| formula | symmetry | system | theory | result | experiment |
|---|---|---|---|---|---|
| δ-AuSn | - | - | OFR2 | cell volume per atom 22.5 Å³ per atom | volume 22.35 Å³/atom (diffraction) |
| ordered Mg0.5Zn3.5S3O | P3m1 | - | GGA-PBEsol | conduction-band effective mass 0.17 mₑ | - |
| Ba2RuRhGe2 | P-4m2 | uniaxial strain ε = +0.5% along [100] | SCAN+rVV10 | electronic density of states near the Fermi level (within about 0.2 eV) 0.551 states/eV per atom; strain energy E_s 0.107 meV atom⁻¹; axial stress under uniaxial loading (tensile positive) 0.569 GPa | - |
| CaCuAl | P-6m2 | - | AM05 | electronic density of states near the Fermi level (within about 0.2 eV) 0.621 states/eV per atom; Fermi velocity averaged over the Fermi surface 6.428 10⁵ m/s | - |
| SrAgAuGe2 | I-4m2 | - | PET-OMat-S (machine-learned potential) | min. optical phonon freq. at Γ (imag. as negative) 46.23 cm-1 | - |
| NiRh5 | P-6m2 | - | GGA-PBEsol | formation energy 0.06 eV atom⁻¹ | - |
| γ-CuI | F-43m | at 1 GPa | DFT-LDA | incompressibility 61 GPa | CuI (F-43m): bulk modulus 36.6 GPa (powder, high-pressure neutron diffraction) |
| YScGeO5 | C2/c | - | WC | m_h* (harmonic average over directions) 1.081 mₑ | - |